Al3InAs2P2 (space group P3m1), -1.5% strain applied along the [11-20] axis | HSE06 | lattice parameter a 4.008 Å | lattice parameter c 13.21 Å | mass density 3.722 g/cm3 | average nearest-neighbor distance 2.414 Å | shortest P nearest-neighbour distance 2.365 Å | longest P–neighbour distance in the first coordination sphere 2.499 Å
CuNa2F4 (space group P21/c) | PBEsol+U | theoretical band-gap energy 3.0 eV
zircon-type ScVO4 (space group I41/amd), +3% biaxial strain in the (001) plane, other dimensions held | HSE06 | theoretical Eg^dir 4.234 eV | energy difference ΔE with respect to the unstrained lattice 19.60 meV per atom | average in-plane stress (tensile positive) 8.425 GPa [observed: unstrained ScVO4 (I41/amd): optical gap = 3.49 eV (77 K, lowest band of the luminescence excitation spectrum)]
BiTh (space group R-3m) | PBEsol | density of states N(E) averaged over approximately EF ± 0.2 eV 1.062 states/eV per atom | mean carrier speed at the Fermi energy 5.464 10⁵ m/s | E − E(CsCl-type) 298.6 meV per atom
Ta2HfGe2 (space group P4/mbm), -1% strain applied along the [110] axis | PBEsol | density of states N(E) averaged over approximately EF ± 0.2 eV 0.263 states/eV per atom | energy difference ΔE with respect to the unstrained lattice 1.325 meV per atom | uniaxial normal stress (compression negative) -2.538 GPa
ZrGe2 (space group P6222) | HSE06 (remark: doubtful: it includes the strain energy of another functional's geometry) | enthalpy of formation -0.6 eV atom⁻¹
TiWO4 (space group I41md), +2.4% biaxial strain parallel to (001), zero out-of-plane strain | PBEsol | theoretical band-gap energy 0.0 eV
Ni5Ru3 (space group Cmmm) | PET-OMat-S (machine-learned potential) | enthalpy of formation 0.1 eV atom⁻¹
ReV (space group Pm-3m) | PET-OMat-S (machine-learned potential) | cell volume per atom 14 Å³/atom
SnSi6C2Ge5 (space group R3m) | PBEsol | enthalpy of formation 0.3 eV atom⁻¹
Zn4CuIr3 (space group Cmcm) | r2SCAN | mass density 13.98 g/cm3 | average nearest-neighbor distance 2.578 Å | lattice parameter a 6.016 Å | b lattice parameter 11.86 Å | lattice parameter c 6.005 Å
VTiO3 (space group R3c) | ωB97X | theoretical Eg^dir 5.967 eV | maximum local spin moment 2.407 μB
W2CrTa3C3 (space group P3m1) | r2SCAN | elastic tensor component C33 512.1 GPa | elastic tensor component C44 137.1 GPa | Poisson's ratio νH in the Hill approximation 0.272 | longitudinal wave velocity of the polycrystalline aggregate 5.814 km/s | polycrystalline shear wave velocity 3.255 km/s | Debye temperature ΘD from the average sound velocity 462.6 K
Co3PtNi4 (space group P4/mmm) | PBEsol | cell volume per atom 11 Å³/atom
In3Co4Mn (space group R-3m), biaxial ε∥ = +1.5%, (0001) plane | r2SCAN (remark: doubtful) | energy difference ΔE with respect to the unstrained lattice 5.710 meV per atom | average in-plane stress (tensile positive) 3.878 GPa
CoMoTi (space group Imm2), constrained to the WMoCo lattice | r2SCAN | bulk modulus K 195 GPa